Computed values

r²SCAN predicts that Ca10(CO3)(PO4)6 (111) (space group P1, triclinic) (remark: may be polar) has a surface energy γ of 0.92 J/m^2. r²SCAN gives Ti4AuB7 (space group P-3m1, trigonal) (remark: with spin-orbit coupling) a decomposition energy (negative if stable) of 32 meV/atom. rev-vdW-DF2 gives Sr4Nd4Ga3AlO16 (space group P1, triclinic) an average volume per atom of 13.1 A^3/atom. r2SCAN+rVV10 predicts that Ge2SiSe4Br4 (012) (space group P2221, orthorhombic) has an ionization energy of 6.08 eV. SCAN gives Cr2RhO6 (space group Cmmm, orthorhombic) an E_form of -1.83 eV per atom. r²SCAN gives Cs2Zn3Sn2S8 (space group C2, monoclinic) an E_form of -0.89 eV per atom. HSE06 gives CuAlZrSiN4 (space group Pc, monoclinic) a calculated E_gap of 3.11 eV. r²SCAN predicts that D019 Fe3Sn (space group P63/mmc, hexagonal) has an average volume per atom of 14.2 A^3/atom. When it is measured, the volume is 13.98 Å³/atom (diffraction). r²SCAN predicts that Zr4O2N3 (space group R-3m, rhombohedral) has an average volume per atom of 12.0 A^3/atom. r2SCAN+rVV10 predicts that Li4CaAs2 (space group R-3m) has an E_form of -0.99 eV per atom. r²SCAN gives Mn2Fe3O2 (102) (space group I4/mmm, tetragonal) a surface energy γ of 1.86 J/m^2. r2SCANh gives Hg4SeS3 (space group Pmn21, orthorhombic) a calculated minimum direct band gap of 0.24 eV, a mass per unit volume of 7.61 g/cm³ and a decomposition energy (negative if stable) of 24 meV/atom.